Calculations on CaNi2AlO6 (Ama2) with r2SCAN+rVV10 (remark: the magnetic order is undecided) yield a highest magnetic moment on any atom of 0.80 Bohr magnetons, a volume magnetization μ<sub>0M</sub> of 0.00 T and a lowest energy among non-FM spin configurations, referenced to FM of -1 meV per magnetic atom.
With r2SCAN+U, we obtain for Li3MnCl6 (C2) a highest magnetic moment on any atom of 3.80 Bohr magnetons, a volume magnetization μ<sub>0M</sub> of 0.23 T and a lowest energy among non-FM spin configurations, referenced to FM of 0.0 meV per magnetic atom.
Calculations on Ba5Co5O14 (P-3m1) with r2SCAN+U (remark: the magnetic order is undecided) yield a highest magnetic moment on any atom of 2.88 Bohr magnetons, a volume magnetization μ<sub>0M</sub> of 0.39 T and a lowest energy among non-FM spin configurations, referenced to FM of 0.0 meV per magnetic atom.
With r2SCAN meta-GGA, we obtain for CeRu4Sb12 (Im-3) a highest magnetic moment on any atom of 1.04 Bohr magnetons, a volume magnetization μ<sub>0M</sub> of 0.00 T, an abs(P(E<sub>F</sub>)) of 0.0 % and a lowest energy among non-FM spin configurations, referenced to FM of -11 meV per magnetic atom.
With DFT (PBE), we obtain for Cs<sub>2</sub>BaEuI<sub>6</sub> (#146) a highest magnetic moment on any atom of 6.92 Bohr magnetons, a volume magnetization μ<sub>0M</sub> of 0.13 T and a lowest energy among non-FM spin configurations, referenced to FM of 0.0 meV per magnetic atom.
Calculations on FeRe2O8 (P21) with r2SCAN+U (remark: the magnetic order is undecided) yield a highest magnetic moment on any atom of 3.47 Bohr magnetons, a volume magnetization μ<sub>0M</sub> of 0.00 T and a lowest energy among non-FM spin configurations, referenced to FM of 0.0 meV per magnetic atom.
With r2SCAN+U, we obtain for MnWCl<sub>5</sub> (#174) a highest magnetic moment on any atom of 4.33 Bohr magnetons, a volume magnetization μ<sub>0M</sub> of 0.00 T and a lowest energy among non-FM spin configurations, referenced to FM of -200 meV per magnetic atom.
Calculations on LiLa<sub>2</sub>MnO<sub>6</sub> (#148) with r2SCAN+U yield a highest magnetic moment on any atom of 2.54 Bohr magnetons, a volume magnetization μ<sub>0M</sub> of 0.20 T, an abs(P(E<sub>F</sub>)) of 100 % and a lowest energy among non-FM spin configurations, referenced to FM of 33 meV per magnetic atom.
Calculations on HfCo<sub>2</sub>Be<sub>3</sub> (#191) with DFT (PBE) yield a highest magnetic moment on any atom of 0.31 Bohr magnetons, a volume magnetization μ<sub>0M</sub> of 0.00 T, an abs(P(E<sub>F</sub>)) of 0.0 % and a lowest energy among non-FM spin configurations, referenced to FM of -1 meV per magnetic atom.
Calculations on Ca<sub>2</sub>ReTcO<sub>6</sub> (#14) with r2SCAN meta-GGA yield a highest magnetic moment on any atom of 1.46 Bohr magnetons and a volume magnetization μ<sub>0M</sub> of 0.00 T.
With r2SCAN meta-GGA, we obtain for Fe4CoNiAs6 (P21/m) a highest magnetic moment on any atom of 2.12 Bohr magnetons, a volume magnetization μ<sub>0M</sub> of 0.00 T, an abs(P(E<sub>F</sub>)) of 0.0 % and a lowest energy among non-FM spin configurations, referenced to FM of -124 meV per magnetic atom.
Calculations on NaFeAs (#189) with r2SCAN meta-GGA yield a highest magnetic moment on any atom of 3.14 Bohr magnetons, a volume magnetization μ<sub>0M</sub> of 0.00 T, an abs(P(E<sub>F</sub>)) of 0.0 % and a lowest energy among non-FM spin configurations, referenced to FM of -177 meV per magnetic atom. In experiments on NaFeAs (P4/nmm), the ordered moment is 0.17 μB (for Fe).
Calculations on alpha-NaMnO<sub>2</sub> (#12) with r2SCANh yield a highest magnetic moment on any atom of 3.28 Bohr magnetons, a volume magnetization μ<sub>0M</sub> of 0.00 T and a lowest energy among non-FM spin configurations, referenced to FM of -56 meV per magnetic atom. In experiments on NaMnO2 (C2/m), the ordered moment is 2.92 μB (for Mn, neutron powder diffraction).
Calculations on TcCoB2 (Pnma) with r2SCAN meta-GGA yield a highest magnetic moment on any atom of 0.53 Bohr magnetons, a volume magnetization μ<sub>0M</sub> of 0.00 T, an abs(P(E<sub>F</sub>)) of 0.0 % and a lowest energy among non-FM spin configurations, referenced to FM of -12 meV per magnetic atom.
Calculations on ScCrFeSi<sub>2</sub> (#67) with r2SCAN meta-GGA yield a highest magnetic moment on any atom of 2.42 Bohr magnetons, a volume magnetization μ<sub>0M</sub> of 0.00 T, an abs(P(E<sub>F</sub>)) of 0.0 % and a lowest energy among non-FM spin configurations, referenced to FM of -39.7 meV per magnetic atom.
Calculations on Ca<sub>2</sub>CrF<sub>6</sub> (#65) with DFT (PBE) yield a highest magnetic moment on any atom of 1.50 Bohr magnetons, a volume magnetization μ<sub>0M</sub> of 0.00 T and a lowest energy among non-FM spin configurations, referenced to FM of -379 meV per magnetic atom.
Calculations on Li2MnFeO4 (P2/m) with r2SCAN+U yield a highest magnetic moment on any atom of 3.96 Bohr magnetons, a volume magnetization μ<sub>0M</sub> of 0.00 T and a lowest energy among non-FM spin configurations, referenced to FM of -15 meV per magnetic atom.
Calculations on GaVMo2O6 (R3) with r2SCAN+U+rVV10 yield a highest magnetic moment on any atom of 1.67 Bohr magnetons, a volume magnetization μ<sub>0M</sub> of 0.00 T and a lowest energy among non-FM spin configurations, referenced to FM of -195 meV per magnetic atom.
Calculations on TaMn2 (Fd-3m) with DFT (PBE) yield a highest magnetic moment on any atom of 0.78 Bohr magnetons, a volume magnetization μ<sub>0M</sub> of 0.43 T, an abs(P(E<sub>F</sub>)) of 2 % and a lowest energy among non-FM spin configurations, referenced to FM of 1 meV per magnetic atom.
Calculations on Nd<sub>5</sub>GeSb<sub>3</sub> (#193) with r2SCAN meta-GGA (remark: 4f moments left out) yield a highest magnetic moment on any atom of 0.34 Bohr magnetons, a volume magnetization μ<sub>0M</sub> of 0.09 T, an abs(P(E<sub>F</sub>)) of 1 % and a lowest energy among non-FM spin configurations, referenced to FM of 8 meV per magnetic atom.
Calculations on Mn6ZnBi6 (P-62m) with r2SCAN meta-GGA yield a highest magnetic moment on any atom of 4.15 Bohr magnetons, a volume magnetization μ<sub>0M</sub> of 0.92 T, an abs(P(E<sub>F</sub>)) of 4 % and a lowest energy among non-FM spin configurations, referenced to FM of 77 meV per magnetic atom.
Calculations on Cs<sub>2</sub>MnI<sub>4</sub> (#121) with r2SCAN+rVV10 (remark: the magnetic order is undecided) yield a highest magnetic moment on any atom of 4.45 Bohr magnetons, a volume magnetization μ<sub>0M</sub> of 0.18 T and a lowest energy among non-FM spin configurations, referenced to FM of 0.0 meV per magnetic atom.
Calculations on Li<sub>7</sub>Mn<sub>2</sub>Fe<sub>7</sub>O<sub>16</sub> (#1) with r2SCAN meta-GGA yield a highest magnetic moment on any atom of 3.84 Bohr magnetons, a volume magnetization μ<sub>0M</sub> of 0.16 T and a lowest energy among non-FM spin configurations, referenced to FM of -360 meV per magnetic atom.
Calculations on GdCuW<sub>2</sub>O<sub>8</sub> (#13) with r2SCAN+U (remark: the magnetic order is undecided) yield a highest magnetic moment on any atom of 6.85 Bohr magnetons, a volume magnetization μ<sub>0M</sub> of 0.00 T and a lowest energy among non-FM spin configurations, referenced to FM of 0.0 meV per magnetic atom.
With r2SCAN+U, we obtain for Ca<sub>2</sub>CoGaO<sub>5</sub> (#1) a highest magnetic moment on any atom of 2.85 Bohr magnetons, a volume magnetization μ<sub>0M</sub> of 0.00 T and a lowest energy among non-FM spin configurations, referenced to FM of -4 meV per magnetic atom.
Calculations on La3Mn2Ga3O12 (R3) with r2SCAN meta-GGA (remark: the magnetic order is undecided) yield a highest magnetic moment on any atom of 4.24 Bohr magnetons, a volume magnetization μ<sub>0M</sub> of 0.10 T and a lowest energy among non-FM spin configurations, referenced to FM of -19 meV per magnetic atom.
Calculations on MnInCrS<sub>4</sub> (#74) with r2SCAN meta-GGA yield a highest magnetic moment on any atom of 4.16 Bohr magnetons, a volume magnetization μ<sub>0M</sub> of 0.00 T and a lowest energy among non-FM spin configurations, referenced to FM of -12 meV per magnetic atom.
Calculations on double perovskite La<sub>2</sub>CoPtO<sub>6</sub> with r2SCAN+U yield a highest magnetic moment on any atom of 2.56 Bohr magnetons, a volume magnetization μ<sub>0M</sub> of 0.00 T and a lowest energy among non-FM spin configurations, referenced to FM of -3 meV per magnetic atom. In the lab, La2CoPtO6 (P21/c) shows an ordered moment of 2.8 μB (monoclinic double perovskite, for Co, 12 K, neutron powder diffraction).
Calculations on Au2V2F15 (P-1) with r2SCAN+U yield a highest magnetic moment on any atom of 0.49 Bohr magnetons, a volume magnetization μ<sub>0M</sub> of 0.00 T and a lowest energy among non-FM spin configurations, referenced to FM of -21 meV per magnetic atom.
With DFT (PBE), we obtain for Li3Fe2O8 (C2) a highest magnetic moment on any atom of 0.90 Bohr magnetons, a volume magnetization μ<sub>0M</sub> of 0.21 T, an abs(P(E<sub>F</sub>)) of 100 % and a lowest energy among non-FM spin configurations, referenced to FM of 3 meV per magnetic atom.
Calculations on Fe4BeP (I422) with r2SCAN meta-GGA yield a highest magnetic moment on any atom of 2.50 Bohr magnetons, a volume magnetization μ<sub>0M</sub> of 1.70 T, an abs(P(E<sub>F</sub>)) of 45 % and a lowest energy among non-FM spin configurations, referenced to FM of 104.6 meV per magnetic atom.
Calculations on Pt<sub>2</sub>MnAl (#139) with r2SCAN meta-GGA yield a highest magnetic moment on any atom of 3.97 Bohr magnetons, a volume magnetization μ<sub>0M</sub> of 0.88 T, an abs(P(E<sub>F</sub>)) of 15 % and a lowest energy among non-FM spin configurations, referenced to FM of 53 meV per magnetic atom.